First-principles data

Q: What does MACE-MPA-0 (machine-learned potential) give for CoCuAl2 (space group Imm2)?
A: The volume per atom is 12.8 Å3/atom.

Q: What does PBEsol give for wolframite-type gallium orthotantalate (space group P2/c)?
A: The volume per atom is 10.6 Å3/atom.

Task: estimate the HSE06 result for Yb2PdAuSb2 (space group P-4m2).
Answer: volume per atom 25.2 Å3/atom

Q: What does LDA give for L10 PtMn (remark: doubtful: the run may have ended in a false, metastable or unconverged electronic or spin state)?
A: The volume per atom is 13.3 Å3/atom.
Measurements on PtMn (P4/mmm) find a volume of 14.66 Å³/atom (diffraction).

Q: What does WC give for ZrAuCuIn (space group F-43m)?
A: The volume per atom is 17.6 Å3/atom.

Q: What does r2SCAN give for CrRhPtPd (space group P4mm) (+3% (100) biaxial strain)?
A: The volume per atom is 14.9 Å3/atom.

Task: estimate the HSE06 result for BaPdZn3 (space group Pm-3m) (pressurized to 6 GPa).
Answer: volume per atom 21.9 Å3/atom

Task: estimate the r2SCAN result for NiCo2Ir2ZnGa2 (space group P4mm).
Answer: volume per atom 12.5 Å3/atom

Task: estimate the PBEsol result for scrutinyite (plumbic oxide) (-2.4% uniaxial deformation along [100]).
Answer: volume per atom 13.7 Å3/atom
In the lab, unstrained PbO2 (Pbcn) shows a volume of 13.49 Å³/atom (diffraction).

Task: estimate the r2SCAN result for Sr4TiCoO8 (space group Cmmm) (pressurized to 4 GPa).
Answer: volume per atom 12.7 Å3/atom

Q: What does r2SCAN give for Ba3SrAu2O (space group C2/m) (+0.5% uniaxial deformation along [010])?
A: The volume per atom is 32.1 Å3/atom.

Task: estimate the PBEsol result for SrCu2S2 (space group P-3m1).
Answer: volume per atom 17.9 Å3/atom

Task: estimate the rigid-ion Morse (force field) result for anticotunnite dilithium oxide (pressurized to 8 GPa).
Answer: volume per atom 7.3 Å3/atom
Experimentally, Li2O (Fm-3m) at ambient pressure has a volume of 8.22 Å³/atom (diffraction).

Q: What does r2SCAN+D3(BJ) give for BaCuSeF (space group P4/nmm)?
A: The volume per atom is 20.0 Å3/atom.

Task: estimate the PBEsol result for NaAg2AlCl6 (space group R3).
Answer: volume per atom 21.9 Å3/atom

Task: estimate the PBEsol result for Hf3W2C2N3 (space group R3m).
Answer: volume per atom 11.1 Å3/atom

Task: estimate the PET-OMAD-S+D3(BJ) (machine-learned potential) result for ordered Zr0.5Ti0.5O2 (space group I41md) (pressurized to 9 GPa).
Answer: volume per atom 10.9 Å3/atom

Task: estimate the HISS result for Ta2W3Mo4 (space group P-3m1).
Answer: volume per atom 15.9 Å3/atom

Task: estimate the PET-OMat-S (machine-learned potential) result for Bi2WO6 (bismuth tungsten oxide) (space group Aea2).
Answer: volume per atom 14.4 Å3/atom
In the lab, Bi2WO6 (Pca21) shows a volume of 13.53 Å³/atom (296 K, diffraction).

Q: What does PBEsol give for Zr2WCo3AlGe2 (space group Pm)?
A: The volume per atom is 14.4 Å3/atom.

Task: estimate the Stillinger-Weber (force field) result for Hg3Zn3SeTe5 (space group P3m1).
Answer: volume per atom 29.8 Å3/atom

Q: What does HSE06 give for BaRh3Cu2 (space group P6/mmm)?
A: The volume per atom is 17.3 Å3/atom.

Task: estimate the HSE06 result for NaBiS2 (space group Pm).
Answer: volume per atom 24.2 Å3/atom

Q: What does r2SCAN give for Ti5Al2C3 MAX phase (+1% (11-20) biaxial strain)?
A: The volume per atom is 13.4 Å3/atom.